Calculated properties

* hexagonal Hf6Se5S (space group P-62m): LDA theoretical E_gap 0.00 eV
* tetragonal HfIr4Al3 (space group P4/mmm): HISS theoretical E_gap 0.00 eV
* trigonal LuSc2S3 (space group P-3m1): HSE06 lowest optical-branch frequency at the BZ center (negative for an imaginary mode) 111.1 cm⁻¹
* MnO (space group Cmc21): HSE12s (remark: doubtful: it relaxed to a cell whose proportions differ from the given one's by over 8%) theoretical E_gap 2.42 eV [experiment: MnO (Fm-3m): band gap 3.6 eV]
* Y3Ir2Pd (space group P4/mmm): LDA theoretical E_gap 0.00 eV
* TiNbPtAl5 (space group Pmm2): AM05 ΔHf -0.52 eV/atom
* tetragonal CsRb3Te2 (space group P-4m2): LDA volume per atom 48.7 Å³ per atom
* rhombohedral ZnAl4Sb4S (space group R3m): OFR2 volume per atom 27.3 Å³ per atom
* Mg2CdTe3 (space group Cmc21): PET-OMAD-S (machine-learned potential) volume per atom 33.6 Å³ per atom
* rhombohedral Hg4Se3Te (space group R3m), +2.4% biaxial strain in the (11-20) plane: PBEsol (remark: without LO-TO splitting) highest optical phonon frequency at Γ 164 cm⁻¹
* orthorhombic H5NCl2 (space group Imm2): HSE06+D3 lowest optical-branch frequency at the BZ center (negative for an imaginary mode) 92.41 cm⁻¹
* orthorhombic Ta2ZnAl (space group Amm2): r²SCAN first-shell Ta bond distance (max.) 3.015 angstrom
* famatinite (Cu3SbS4), -2% uniaxial strain along [100]: PBEsol density of electronic states g(E) within roughly 0.2 eV on either side of the Fermi level 0.262 states/eV per atom, elastic strain energy 1.144 meV/atom, uniaxial stress (tension positive) -0.964 GPa
* rhombohedral Al2AsSb (space group R3m): LDA average electron effective mass 0.10 mₑ
* ScGeTe3 (space group P-31m): rev-vdW-DF2 lowest optical-branch frequency at the BZ center (negative for an imaginary mode) 59.15 cm⁻¹
* rhombohedral In4BAs3Sb2 (space group R3m): PBEsol density of electronic states g(E) within roughly 0.2 eV on either side of the Fermi level 0.083 states/eV per atom, VRH shear modulus G 17.54 GPa, polycrystalline Young's modulus (Hill) 47.36 GPa, elastic constant C11 68.48 GPa, elastic constant C12 46.48 GPa, elastic constant C13 34.24 GPa
* tetragonal MgHg2ZnS4 (space group I-42m): r²SCAN lowest optical-branch frequency at the BZ center (negative for an imaginary mode) 34.35 cm⁻¹
* orthorhombic Ga2S2Se (space group Imm2): MACE-MPA-0+D3(BJ) (machine-learned potential) volume per atom 22.7 Å³ per atom
* trigonal InAl2NAs2 (space group P3m1): r²SCAN theoretical E_gap 0.00 eV
* orthorhombic ZrTiNiSi3 (space group Amm2): HSE06 theoretical E_gap 0.00 eV
* tetragonal AgLiCdSiS4 (space group I-4): MACE-MPA-0 (machine-learned potential) volume per atom 22.0 Å³ per atom
* tetragonal CaTiPt2In (space group I-4m2): HISS theoretical E_gap 0.00 eV
* orthorhombic MgTaCu2 (space group Pmmm): r²SCAN transverse sound velocity vt of the polycrystalline aggregate 2.353 km/s, Debye temperature ΘD from the average sound velocity 318.6 K
* orthorhombic HgZn2Se3 (space group Imm2): CAM-B3LYP theoretical E_gap 3.78 eV